GGA-PBEsol gives Pb2ZrNbO6 (#123) (+2% biaxial strain in the (001) plane, other dimensions held) a near-Fermi-level density of states (DOS, window half-width ≈ 0.2 eV) of 0.460 states/eV per atom, an E_strain of 13.65 meV atom⁻¹ and an average in-plane normal stress (+ tensile, − compressive) of 7.690 GPa.
GGA-PBEsol predicts that ordered Si0.5Sn0.5 (#156) (+1% biaxial strain in the (11-20) plane) has a near-Fermi-level density of states (DOS, window half-width ≈ 0.2 eV) of 0.182 states/eV per atom, an E_strain of 1.734 meV atom⁻¹ and an average in-plane normal stress (+ tensile, − compressive) of 1.083 GPa.
PBE+D3 gives TlSe (P63/mmc) (-0.5% biaxial strain in the (0001) plane) a near-Fermi-level density of states (DOS, window half-width ≈ 0.2 eV) of 0.519 states/eV per atom and an average vF of 5.534 10⁵ m/s.
GGA-PBEsol predicts that WCu (#129) (-1.6% biaxial strain in the (100) plane) has a near-Fermi-level density of states (DOS, window half-width ≈ 0.2 eV) of 0.559 states/eV per atom, an average vF of 3.889 10⁵ m/s, an E_strain of 6.749 meV atom⁻¹ and an average in-plane normal stress (+ tensile, − compressive) of -4.555 GPa.
GGA-PBEsol predicts that PdIn2Zn (Pmm2) has a near-Fermi-level density of states (DOS, window half-width ≈ 0.2 eV) of 0.304 states/eV per atom and an average vF of 8.672 10⁵ m/s.
GGA-PBE gives Hf2ZrMoN4 (#99) a near-Fermi-level density of states (DOS, window half-width ≈ 0.2 eV) of 0.479 states/eV per atom.
GGA-PBEsol gives ScP (#194) (remark: doubtful) a near-Fermi-level density of states (DOS, window half-width ≈ 0.2 eV) of 0.075 states/eV per atom.
GGA-PBE gives HfOs (#221) (+1% biaxial strain in the (111) plane) a near-Fermi-level density of states (DOS, window half-width ≈ 0.2 eV) of 0.140 states/eV per atom, an E_strain of 4.046 meV atom⁻¹ and an average in-plane normal stress (+ tensile, − compressive) of 3.829 GPa.
LDA predicts that Ta3TiC4 (#65) has a near-Fermi-level density of states (DOS, window half-width ≈ 0.2 eV) of 0.317 states/eV per atom.
vdW-DF-cx predicts that TaPdGe (#129) (on the lattice of VPdGe) has a near-Fermi-level density of states (DOS, window half-width ≈ 0.2 eV) of 0.564 states/eV per atom.
GGA-PBEsol gives Fe3Ni2 (#123) (-1% biaxial strain in the (001) plane) a near-Fermi-level density of states (DOS, window half-width ≈ 0.2 eV) of 0.698 states/eV per atom, a spin polarization near the Fermi level of -8.17 %, a maximum spin magnetic moment on a single atom of 2.426 μB and an average in-plane normal stress (+ tensile, − compressive) of -3.378 GPa. Experiment gives unstrained Fe0.6Ni0.4 (alloy, Fm-3m) an ordered moment of 2.44 μB (polycrystal, for Fe, 298 K, disordered, neutron scattering).
r²SCAN predicts that Co (#229) has a near-Fermi-level density of states (DOS, window half-width ≈ 0.2 eV) of 0.939 states/eV per atom, an average vF of 5.011 10⁵ m/s, a spin polarization near the Fermi level of -72.01 % and a maximum spin magnetic moment on a single atom of 2.000 μB. Experimentally, Co (Im-3m) has an ordered moment of 1.7 μB (film, for Co).